{"formula": "ordered Cd₀.₅Zn₀.₅O", "sg": "P4̄m2", "xc": "GGA-PBE", "volume [Å³/atom]": 14.4}
{"formula": "ordered Hf₀.₅Ti₀.₅Br₄", "sg": "P2", "xc": "PET-MAD-S 1.6+D3(BJ) (machine-learned potential)", "volume [Å³/atom]": 30.9}
{"formula": "Ti₄Al₂CN", "sg": "P3̄m1", "xc": "MACE-MPA-0 (machine-learned potential)", "ΔH_f [eV per atom]": -0.97}
{"formula": "Mg₂H₂O₃", "sg": "P3̄m1", "xc": "PBE0@PBE", "theoretical smallest valence-to-conduction band gap at the same k-point [eV]": 6.591}
{"formula": "AlN", "case": "sheet", "xc": "SevenNet-0 (machine-learned potential)", "in-plane ⟨Y_2D⟩ [N/m]": 109.8}
{"formula": "NaTl-type LiZn", "sg": "Fd-3m", "xc": "PBE+D3(BJ)", "electronic density of states near the Fermi level (within about 0.2 eV) [states/eV per atom]": 0.316, "average band velocity magnitude at E_F [10⁵ m/s]": 9.937}
{"formula": "Mg2VBr6", "sg": "P-31m", "xc": "GGA-PBEsol", "theoretical width of the largest electronic gap close to E_F [eV]": 0.958, "theoretical E_LUMO − E_HOMO [eV]": 0.958}
{"formula": "ordered Al₀.₂₅In₀.₅Ga₀.₂₅P₀.₇₅As₀.₂₅", "sg": "P1", "xc": "GGA-PBEsol", "volume [Å³/atom]": 23.3}
{"formula": "WMoCuAl5", "sg": "P4/mmm", "case": "Ge substituting for Al (next to 6 Al, 2 Cu, 2 Mo and 2 W), 20% Ge", "xc": "GGA-PBEsol", "c-axis length [angstrom]": 8.133, "mean dopant-site bond length (CN = 12) [angstrom]": 2.762, "relative change in mean atomic volume [%]": -0.012}
{"formula": "MgSiN₂", "case": "slab model of the (110) surface, approximately 10 Å thick, indexed in the ordered unit cell, with Be on the outermost Mg sites", "xc": "GGA-PBEsol", "electron affinity [eV]": 3.57}
{"formula": "Pb₂SnSe₃", "sg": "P3̄m1", "case": "Te_Se defect (next to 6 Pb), 1/12 substitution", "xc": "HSE06 hybrid DFT", "theoretical width of the largest electronic gap close to E_F [eV]": 0.362, "theoretical E_LUMO − E_HOMO [eV]": 0.362, "experiment": "Pb2SnSe3 (alloy, Fm-3m): band gap = 0.1 eV (film, doped, 2 K, infrared Landau-level magneto-spectroscopy)"}
{"formula": "FeCl₂", "sg": "R3̄m", "case": "ultrathin sheet, 4-layer", "xc": "GGA-PBE", "theoretical band-gap energy [eV]": 0.00}
{"formula": "YTaMo₂W₂", "sg": "Imm2", "xc": "r2SCAN meta-GGA", "remark": "doubtful: it includes the strain energy of another functional's geometry", "ΔH_mix relative to YTaW₄ (F4̄3m) and YTaMo₄ (F4̄3m) [meV/atom]": 4.557}
{"formula": "TaGa₃", "case": "slab model of the (100) surface, ca. 10 Å thick", "xc": "GGA-PBEsol", "electronic density of states near the Fermi level (within about 0.2 eV) [states/eV per atom]": 0.430}
{"formula": "YSc₂In₂N₅ (010) surface", "sg": "Imm2", "case": "6.9 Å thin film", "xc": "r2SCAN+rVV10", "surface energy σ [J m-2]": 1.29}
{"formula": "ordered In₀.₈Al₀.₂As₀.₂Sb₀.₈", "sg": "Cm", "xc": "r2SCAN meta-GGA", "lattice parameter along the a axis [angstrom]": 7.824, "b [angstrom]": 4.527, "c-axis length [angstrom]": 18.66}
{"formula": "rocksalt TiN", "sg": "Fm3̄m", "case": "Bi_Ti defect, 1/16 substitution", "xc": "DFT-LDA", "electronic density of states near the Fermi level (within about 0.4 eV) [states/eV per atom]": 0.383}
{"formula": "ordered Mg₀.₅Zn₀.₅Al₂O₄", "sg": "F4̄3m", "case": "Hᵢ⁰ defect, simulation box of 28 atoms", "xc": "HSE06@PBE", "remark": "doubtful", "theoretical width of the largest electronic gap close to E_F [eV]": 2.454}
{"formula": "CuPt-ordered InP₀.₅As₀.₅ (112̄0) surface", "case": "6.3 Å thin film", "xc": "r2SCAN meta-GGA", "surface energy σ [J m-2]": 0.68}
{"formula": "tetragonal SiS₂ (110) surface", "case": "9.5 Å thin film", "xc": "PBE+D3", "ionization energy [eV]": 6.74}
{"formula": "Co3Pd", "sg": "Imm2", "xc": "GGA-PBEsol", "electronic density of states near the Fermi level (within about 0.2 eV) [states/eV per atom]": 0.906, "average band velocity magnitude at E_F [10⁵ m/s]": 3.299, "DOS spin polarization near E_F [%]": -69.06, "maximum local spin moment [μ_B]": 1.742}
{"formula": "ordered In₀.₇₅Ga₀.₂₅Se", "sg": "Cm", "case": "ultrathin sheet, 1L", "xc": "HSE06@PBE", "theoretical smallest valence-to-conduction band gap at the same k-point [eV]": 2.385}
{"formula": "Zr₃SSe₅", "sg": "Cm", "xc": "PBE+D3(BJ)", "density ρ [g/cm^3]": 5.394, "mean NN distance [angstrom]": 2.635, "lattice parameter along the a axis [angstrom]": 13.62, "b [angstrom]": 3.724, "c-axis length [angstrom]": 8.795, "interaxial angle β in the conventional cell [degrees]": 104.7}
{"formula": "Al5P2As2Sb", "sg": "Imm2", "case": "Sn substituting for P (site 1 of 2), 1 in 6", "xc": "mBJ", "remark": "doubtful: the moment doesn't fit the electron count, so bands are partly filled on this k-mesh", "net magnetic moment of the simulation cell (spin only) [μ_B]": 0.847, "maximum local spin moment [μ_B]": 0.143}
{"formula": "stolzite (PbWO₄)", "case": "(001) surface, 9.0 Å thin film", "xc": "r2SCAN meta-GGA", "electron affinity [eV]": 3.76}
{"formula": "Hf₂ZrS₃Se₃", "case": "ultrathin sheet", "xc": "HSE06 hybrid DFT", "theoretical width of the largest electronic gap close to E_F [eV]": 1.406, "theoretical E_LUMO − E_HOMO [eV]": 1.406}
{"formula": "Sb4As3Br3", "sg": "P-1", "case": "Te substituting for Br (next to 6 Sb), 1 in 9", "xc": "PBE+D3(BJ)", "electronic density of states near the Fermi level (within about 0.4 eV) [states/eV per atom]": 0.251}
{"formula": "ordered Na₀.₂₅Li₀.₇₅CuO", "sg": "Imm2", "xc": "GGA-PBEsol", "average distance from Na to its 4 nearest neighbors [angstrom]": 2.193}
{"formula": "CoRu₃", "sg": "Pm3̄m", "xc": "PET-OMat-S (machine-learned potential)", "ΔH_mix from the Fm3̄m end members Co and Ru [meV/atom]": 74.52}
{"formula": "CuAu-ordered Ga2SbAs", "sg": "P-4m2", "case": "S substituting for Sb, 1 in 8", "xc": "GGA-PBE", "remark": "doubtful", "substitutional energy [eV]": -0.27}
{"formula": "BiSb₃Te₆", "sg": "Cm", "case": "Vac_Te⁰ defect (next to 1 Bi and 2 Sb), simulation box of 30 atoms", "xc": "PBE+D3", "remark": "doubtful: the average over energy may be far from the value at the Fermi level itself, and can even change the other way", "electronic density of states near the Fermi level (within about 0.4 eV) [states/eV per atom]": 0.186}
{"formula": "IrRh2Sn", "sg": "I4/mmm", "case": "(100) surface, 7.9 Å film", "xc": "r2SCAN meta-GGA", "electronic density of states near the Fermi level (within about 0.2 eV) [states/eV per atom]": 0.815}